1. HfRu2Cu (space group P4/mmm), at 12 GPa: rSCAN density of states within about 0.2 eV of the Fermi level 1.007 states/eV per atom
2. trigonal Cs3Rb3Bi2 (space group P3m1, #156): PET-OMAD-S (machine-learned potential) volume 53 Å³/atom
3. orthorhombic FePtPd3Cu3 (space group Pmm2, #25): SevenNet-0 (machine-learned potential) shear modulus (Hill average) 40.79 GPa, Young's modulus (Hill average) 112.5 GPa, Poisson's ratio (Hill average) 0.379, longitudinal speed of sound in a polycrystal 4.275 km/s, transverse speed of sound in a polycrystal 1.888 km/s, elastic Debye temperature 264.5 K
4. Sc2CrAuC (space group Cmmm), spins up-up-down: DFT-HSE06 calculated band gap 0.0 eV
5. hexagonal KCdCO3F (space group P-6m2, #187): SevenNet-l3i5+D3(BJ) (machine-learned potential) volume 14 Å³/atom [experiment: volume = 14.44 Å³/atom (293 K, diffraction)]
6. rhombohedral CBrN (space group R3m, #160): PET-MAD-S 1.6+D3(BJ) (machine-learned potential) (remark: without LO-TO splitting) highest zone-center phonon 2185 cm-1 [experiment: CBrN (Pmmn): highest zone-centre phonon = 2190 cm⁻¹ (polycrystal, 78 K, Raman)]
7. trigonal Mn2Fe5Co (space group P3m1, #156): SevenNet-l3i5 (machine-learned potential) bulk modulus 220 GPa
8. monoclinic La3Ru2Si3 (space group C2/m, #12): DFT-HSE06 calculated band gap 0.0 eV
9. orthorhombic Ca3Mg (space group Cmcm, #63): DFT-r2SCAN lattice constant a 4.037 Å, lattice constant b 14.28 Å, lattice constant c 10.62 Å, density 1.568 g/cm³, mean distance to the nearest neighbour 3.434 Å, shortest distance from Ca to its first shell of neighbours 3.427 Å
10. tetragonal Ca2Lu2O5 (space group P4/mmm, #123): WC (remark: doubtful) hole mass (harmonic mean over directions) 1.815 m_e
11. orthorhombic Mg3ZnSe2Te2 (space group Pmm2, #25): DFT-PBEsol (remark: doubtful) hole mass (harmonic mean over directions) 0.369 m_e
12. MnCr3Te4 (space group P-42m): DFT (LDA) (remark: without LO-TO splitting) highest zone-center phonon 280 cm-1
13. tetragonal Co3Al2 (space group P4/mmm, #123): DFT-PBEsol largest spin moment on one atom 1.780 μB
14. trigonal NbGe7C8 (space group P3m1, #156): DFT-r2SCAN reflectance at 589 nm 27.34 %, refractive index at 589 nm 3.179, extinction coefficient at 589 nm 0.189, refractive index at 193 nm 3.631, extinction coefficient at 193 nm 2.341
15. orthorhombic Sc2Fe2Ge3 (space group Cmcm, #63): PET-OMat-S (machine-learned potential) volume 16 Å³/atom
16. tetragonal MoCo3Si2 (space group P4/mmm, #123), at the lattice parameters of MoRu3Si2: PBEsol+SOC magnetic moment 0.4 μB/atom